First-principles data

When Pd replacing Pt (PdPt) (next to 4 Mo and 8 W) in ordered W1.5Mo1.5Pt (#99) (1 in 8) is calculated with HSE06, the density of states N(E) averaged over approximately E_F ± 0.4 eV is 0.634 states/eV per atom.
We ran PBEsol on a (010)-oriented CN surface (#58) (13.2 Å film) and found that its E_surf is 2.1 J m-2.
When kagome-staircase nickel orthovanadate is calculated with AK13, the largest single-site spin moment (m_max) is 1.618 μB. In experiments on it, the ordered moment is 2.28 μB (single crystal, for Ni, 0.1 K, single-crystal neutron diffraction).
We ran LDA on a (010)-oriented Sc6Se5S surface (#12) (5.7 Å film) and found that its work function Φ is 3.4 eV.
When Zr replacing Sc (ZrSc) in Al4ScLa (#216) (1 in 4) is calculated with BLYP (remark: doubtful: it includes the strain energy of another functional's geometry), the substitution energy is 0.2 eV.
We ran sX-LDA on SnPb2S3 (#44) and found that its calculated electronic band gap is 0.2 eV.
We ran r²SCAN on AgSr4 (#69) and found that its cell volume per atom is 45 Å³/atom.
When a (11-20)-oriented YbCsS2 surface (#166) (7.9 Å film) is calculated with PBEsol (remark: 4f levels left out), the E_vac − E_VBM is 4.3 eV.